Calculated properties

When ZrTiO4 (alloy, Pbcn) at ambient pressure is measured, the band gap is 3.65 eV (diffuse reflectance at room temperature). Calculations on zirconium titanate (ZrTiO4) (No. 115) (at 20 GPa) with PBEsol yield a computed minimum vertical band gap of 2.515 eV.
With PBE, we obtain for B11 AgTi (No. 129) (+1.6% biaxial strain in the (110) plane) a DOS near EF (about ±0.2 eV) of 0.519 states/eV per atom, a Fermi-surface average of vF of 3.264 10⁵ m/s, a strain energy per atom of 2.473 meV/atom and a direction-averaged in-plane stress σip (positive for tension) of 1.272 GPa.
Calculations on AlBNAs (No. 187) (on the lattice of AlBNP) with LDA yield a lowest optical phonon frequency at Γ (imaginary shown as negative) of -179.1 1/cm.
With GW (G0W0@PBEsol), we obtain for Ga3PAs2 (P3m1) a computed electronic band gap of 1.2 eV.
In the lab, Li3PO4 (Pnma) shows an optical gap of 8.16 eV (single crystal, 293 K, optical absorption edge at K = 100 cm-1). With HSE06, we obtain for lithium phosphate (Li3PO4) (No. 62) a computed electronic band gap of 7.8 eV.
Calculations on GeSi2N4 (No. 6) (+1% biaxial strain in the (001) plane) with HSE06@PBE yield a computed electronic band gap of 4.7 eV.
With r²SCAN, we obtain for Fe2PtPd (Pmm2) a magnetization M of 1.7 μB per atom.
With r²SCAN, we obtain for Co4GeSi3 (No. 146) (+1% biaxial strain in the (0001) plane) a strain energy per atom of 2.778 meV/atom and a direction-averaged in-plane stress σip (positive for tension) of 4.094 GPa.